Within PET-OMat-S (machine-learned potential), CrCo6Sn [P4/mmm] is found to have an arithmetic mean of the Voigt and Reuss shear moduli of 104.1 GPa, a modulus of elasticity (Hill average) of 256.0 GPa, a C11 of 248.7 GPa, a C12 of 119.8 GPa, a C13 of 107.9 GPa and a C33 of 251.4 GPa.

Within rev-vdW-DF2, MgAl2SnO6 [P-3m1] is found to have a reflectance at 589 nm of 9.302 %, an index of refraction n for 589 nm light of 1.868, a 589 nm extinction coefficient of 0.112, an index of refraction n for 193 nm light of 2.122 and a 193 nm extinction coefficient of 0.334.

LaYAl2O6 [Pmma] (Pmma order with 67% unlike pairs) was studied in DFT (LDA) (remark: doubtful: it includes the strain energy of another functional's geometry), where its E_form equals -3.66 eV atom⁻¹.

Within DFT (LDA), BaF2 [P63/mmc] is found to have a directional harmonic mean hole mass ⟨1/m_h*⟩⁻¹ of 2.082 m_0.

Within BEEF-vdW, V6MnCo [Pm-3] is found to have an E_form of -0.15 eV atom⁻¹.

Within DFT-HSE06, Sr3Ru2O7 [I4/mmm] (+1% biaxial strain in the (110) plane) is found to have a DOS near E_F (about ±0.4 eV) of 0.191 states/eV per atom, a spin polarization P close to the Fermi level of -95.92 % and a maximum local spin moment of 1.263 Bohr magnetons.

Within DFT-PBEsol, CrPt5P [P4/mmm] (opposite spins on successive (001) layers) is found to have a net spin moment of 0.00 μB/atom.

Within DFT-r2SCAN, In4NPBi2 [P3m1] (pressure: 8 GPa) is found to have a mean atomic volume of 23.0 Å³ per atom.

Within r2SCAN+rVV10, Mo4Te7Se [Cm] (biaxial ε_∥ = -1.2%, (100) plane) is found to have a calculated minimum direct energy gap of 0.996 eV.

NiCu2Al3 [P4/mmm] was studied in OFR2, where its mean atomic volume equals 12.4 Å³ per atom.

Within DFT (LDA), MnAuCoGe [F-43m] (on the lattice of MnRhCoGe) is found to have a DOS near E_F (about ±0.2 eV) of 0.789 states/eV per atom, a ⟨v_F⟩ of 3.433 10⁵ m/s, a spin polarization P close to the Fermi level of -31.78 % and a maximum local spin moment of 2.983 Bohr magnetons.

Within DFT (LDA), TaNi [Pm-3m] (keeping the TaCu lattice) (remark: doubtful) is found to have a ⟨v_F⟩ of 3.464 10⁵ m/s.

Within PET-OMat-S (machine-learned potential), V2Cr3 [I4/mmm] (biaxial ε_∥ = -2%, (001) plane) is found to have a ΔE vs. the undeformed cell of 13.27 meV per atom and a mean in-plane stress σ_∥ (positive = tensile) of -9.025 GPa.

Within PBEsol+DMFT, Ir8FeCo [Cmmm] is found to have a calculated band gap E_g of 0.00 eV.

Within DFT-r2SCAN, Rh3Cu7 [Cm] is found to have a mean atomic volume of 12.3 Å³ per atom.

Within DFT-PBEsol, stannite Cu2MnSnS4 [I-42m] is found to have a lattice parameter a of 5.418 angstrom, a lattice constant c of 10.69 angstrom, a calculated density of 4.542 g/cm^3, an average nearest-neighbour interatomic distance of 2.306 angstrom, a min. Cu–1NN distance of 2.274 angstrom and a maximum first-shell Cu–neighbour separation r_max of 2.274 angstrom. Measurements on Cu2MnSnS4 (I-42m) find a = 5.517, c = 10.806 Å (single crystal, 300 K, single-crystal neutron diffraction) and a density of 4.32 g/cm³ (tetragonal, X-ray density).

Hf3TiP4 [P-3m1] was studied in PET-OMAD-S (machine-learned potential), where its mean atomic volume equals 16.9 Å³ per atom.

La6FeCoC8 [P-1] was studied in DFT-PBEsol, where its mean atomic volume equals 16.4 Å³ per atom.

Within DFT-PBEsol, Nb3WCo8Al4 [Pm-3m] is found to have a mean atomic volume of 12.7 Å³ per atom.

Within DFT-PBEsol, Ti2VRuN4 [P-6m2] is found to have an E_form of -0.99 eV atom⁻¹.

Ce2PdRh5B2 [I4/mmm] was studied in MACE-MPA-0 (machine-learned potential), where its mean atomic volume equals 15.2 Å³ per atom.

Within DFT-HSE06, Ta3Fe [Pm-3n] is found to have a DOS near E_F (about ±0.2 eV) of 0.518 states/eV per atom, an arithmetic mean of the Voigt and Reuss shear moduli of 80.20 GPa, a modulus of elasticity (Hill average) of 216.1 GPa, a C11 of 445.3 GPa, a C12 of 131.3 GPa and a C44 of 49.33 GPa.

PtFeNi4 [Pmmm] was studied in DFT-PBEsol, where its calculated band gap E_g equals 0.00 eV.

TlGaSSe [P3m1] (uniaxial strain ∥ [1-100]: +2.25%) was studied in PET-OMat-S+D3(BJ) (machine-learned potential), where its mean atomic volume equals 25.6 Å³ per atom.

Within DFT-r2SCAN, MnFe2Cd [P4/mmm] is found to have a Poisson's ratio (Voigt–Reuss–Hill average) of 0.290.

Within DFT-r2SCAN, Ni2GeSi [P21] is found to have a mean atomic volume of 12.0 Å³ per atom.

Mg2AuInS4 [Pmm2] was studied in DFT-PBEsol, where its calculated density equals 4.341 g/cm^3 and its average nearest-neighbour interatomic distance equals 2.403 angstrom.

Within EAM (force field), Au6Cu5 [Immm] is found to have a lowest zone-centre optic mode frequency (negative when imaginary) of 34.32 cm-1.

Within DFT (LDA), Ge3Si [Pmma] is found to have a calculated band gap E_g of 0.21 eV.

Sr2Pd3AuBi4 [P-4m2] was studied in DFT (LDA) (remark: doubtful: it includes the strain energy of another functional's geometry), where its E_form equals -0.53 eV atom⁻¹.

CSe2 [Cmce] (pressure: 6 GPa) was studied in r2SCAN+rVV10, where its calculated minimum direct energy gap equals 1.249 eV.

Within MACE-MPA-0 (machine-learned potential), Pb3SiO [Pm-3m] is found to have a longitudinal sound speed in the polycrystalline material of 3.323 km s⁻¹, a polycrystalline transverse sound velocity of 1.429 km s⁻¹ and a θ_D from the mean sound velocity of 164.7 K.